Task: estimate the PBE+D3(BJ) result for WMoSe₄ (Pmma, #51) (-1% biaxial strain in the (100) plane).
Answer: volume 19 Å³ per atom

Q: What does PET-MAD-S 1.6 (machine-learned potential) give for Ta₂NbWO₈ (Imm2, #44) (-0.8% biaxial strain in the (001) plane)?
A: The volume is 12 Å³ per atom.

Q: What does PBEsol give for CeLiBi (F4̄3m, #216)?
A: The volume is 25 Å³ per atom.

Q: What does SevenNet-l3i5 (machine-learned potential) give for Bi₂Te (P3̄m1, #164) (+0.75% biaxial strain in the (0001) plane)?
A: The volume is 36 Å³ per atom.

Q: What does EAM (force field) give for Pt₄Au₃ (R3m, #160) (+2% uniaxial strain along [0001])?
A: The volume is 17 Å³ per atom.

Task: estimate the PBE result for TaW₃GeSi₇ (Cm, #8) (+4.5% uniaxial strain along [010]).
Answer: volume 14 Å³ per atom

Q: What does EAM (force field) give for Ni (P6₃/mmc, #194)?
A: The volume is 11 Å³ per atom.
In experiments on Ni (Fm-3m), the volume is 10.94 Å³/atom (diffraction).

Q: What does PET-OMAD-S (machine-learned potential) give for Cs₂LiInI₆ (P4/mmm, #123)?
A: The volume is 41 Å³ per atom.